SevenNet-0 (machine-learned potential) gives KHI₂ (space group R3̄m, rhombohedral) (remark: doubtful: it relaxed to a cell whose proportions differ from the given one's by over 8%; without LO-TO splitting) a highest zone-center phonon frequency of 595 cm⁻¹.

DFT-PBEsol gives zinc-blende ZnSe (space group F4̄3m, cubic) (+2.25% uniaxial strain along [110]) (remark: without LO-TO splitting) a highest zone-center phonon frequency of 208 cm⁻¹. As measured, unstrained ZnSe (zinc blende, F-43m) has a highest zone-centre phonon of 205 cm⁻¹ (powder, 300 K, Raman scattering).